DFT results

formula	symmetry	case	measured	theory	remark	calculated band gap [eV]
orthorhombic LiTaO3	Cmcm, orthorhombic	-	LiTaO3 (R3c): band gap 4.64 eV (optical absorption edge)	DFT-r2SCAN	-	4.20
LuNi2B2C	I4/mmm	-	band gap 0 eV (a metal, no gap)	LAK	-	0.00
AuSb2	Fm-3m	on the lattice of AuGa2	unstrained AuSb2 (Pa-3): band gap 0 eV (a metal, no gap)	LDA (VWN)+SOC	-	0.00
SnGe2O6	C222	-	-	DFT-PBE	-	2.55
trigonal Cd3MgZn2O6	P31m, trigonal	[11-20] axis strained uniaxially by -0.5%	-	DFT (LDA)	-	0.27
Cd4S2SeTe	Pm	-	-	rev-vdW-DF2	doubtful: it relaxed to a cell whose proportions differ from the given one's by over 8%	0.00
hexagonal Cd3N	P6322, hexagonal	-	-	DFT-PBE	-	0.00
Pb2ZrTiO6	Amm2	-	-	revTPSS	-	2.26
cubic BaSrZrSnO6	F-43m, cubic	[001] axis strained uniaxially by -1.5%	-	HSE06@PBE	-	6.25
hexagonal SiGeC2	P-6m2, hexagonal	under biaxial strain of -2.25% in the (10-10) plane, other dimensions fixed	-	GLLB-SC	-	3.26
tetragonal LiAgIn2Se4	I-4, tetragonal	-	-	HSE06@PBE	-	1.69
orthorhombic In2TeS	Fmmm, orthorhombic	-	-	SCAN	-	0.22